1. rock-salt InN (Fm-3m), +4.5% shear strain between [110] and [001]: HSE12+SOC calculated smallest direct gap 2.169 eV, energy relative to the unstrained cell 11.21 meV/atom, shear stress 6.453 GPa [observed: unstrained InN (P63mc): band gap = 0.7 eV (approximate)]
2. MgGaAlSeS2Te (#1): DFT-HSE06 calculated smallest direct gap 3.013 eV
3. Cu2Ga2Se3Te (#5), +3.6% shear strain between [100] and [010]: DD-r2SCANH+SOC calculated smallest direct gap 1.095 eV
4. Sr4O3 (#215), on the lattice of Ba4O3: DFT-PBEsol (remark: doubtful: the gap is so narrow that the bands may be crossed or inverted) calculated smallest direct gap 0.345 eV
5. MgZnSe2 (#115): DFT (LDA) calculated smallest direct gap 1.768 eV
6. Sc2InAlN4 (#99), +2.25% biaxial strain in the (001) plane, other dimensions held: SCAN calculated smallest direct gap 0.912 eV
7. Mg5ZnO6 (P4/mmm): DFT-HSE06 calculated smallest direct gap 5.535 eV
8. MgSiN2 (R3m), on the lattice of MgGeN2: mBJ+SOC calculated smallest direct gap 1.939 eV [observed: MgSiN2 (Pna21): smallest direct gap = 6.35 eV (film, optical transmittance)]